| formula | symmetry | case | theory | result | experiment |
|---|---|---|---|---|---|
| potassium mercury sulfide (K<sub>6</sub>HgS<sub>4</sub>) | No. 186 | - | HSEsol | theoretical band gap 2.66 eV | - |
| strontium zirconium trioxide (SrZrO<sub>3</sub>) | No. 167 | - | r2SCAN | volume 13.9 Å³/atom | SrZrO3 (Pnma): volume 13.79 Å³/atom (diffraction) |
| barium lanthanum scandium oxide (BaLaScO<sub>4</sub>) | No. 36 | - | PBE | volume 15.9 Å³/atom | - |
| barium cobalt tin oxide (BaCo<sub>4</sub>SnO<sub>7</sub>) | No. 82 | double counting: following, kelvin: 600 | PBEsol+DMFT at 600 K, paramagnetic | paramagnet's gap by DMFT 2.1 eV; paramagnet's largest lasting local moment along one axis by DMFT 2.8 μB; largest instantaneous local moment along one axis by DMFT 2.85 μB | - |
| CaAs2O6 | P-31m | - | PBEsol | density 4.58 g/cm³ | - |
| Si<sub>3</sub>N<sub>2</sub>H<sub>3</sub>Cl<sub>7</sub> | No. 8 | - | r2SCAN+D4 | magnetic moment 0.00 μB/atom | - |
| nickel manganese fluoride (Ni<sub>2</sub>Mn<sub>3</sub>F<sub>10</sub>) | No. 12 | - | r2SCAN+U | largest atomic moment 4.27 μB; magnetisation 0.06 T; lead of parallel spins over the best other order -24 meV per magnetic atom | - |
| CaBe5N4 | I-4 | - | PBE | magnetic moment 0.00 μB/atom | - |